Calculated properties

When Ba2LaCu3O7 (Pmmm) is calculated with r2SCAN meta-GGA, the average volume per atom is 14 A^3/atom.

When monoclinic Cu(BF<sub>4</sub>)F (#15) is calculated with r2SCAN meta-GGA, the average volume per atom is 12 A^3/atom.

We ran r2SCAN+U+rVV10 on VN2F4 (P2/m) and found that its average volume per atom is 15 A^3/atom.

When CaMn4Si5O15 (P-1) is calculated with r2SCAN+U, the average volume per atom is 12 A^3/atom. As measured, it has a volume of 11.68 Å³/atom (diffraction).

We ran r2SCAN meta-GGA on monoclinic NiP2 (C2/c) and found that its average volume per atom is 15 A^3/atom. Experimentally, it has a volume of 14.59 Å³/atom (diffraction).

When SrAs2O6 (P63/mcm) is calculated with r2SCAN meta-GGA, the average volume per atom is 12 A^3/atom.

We ran r2SCAN+rVV10 on Ba2P7I (P21/m) and found that its average volume per atom is 27 A^3/atom.

We ran r2SCAN+rVV10 on rhombohedral Bi<sub>2</sub>GeSe<sub>4</sub> (#160) and found that its average volume per atom is 27 A^3/atom.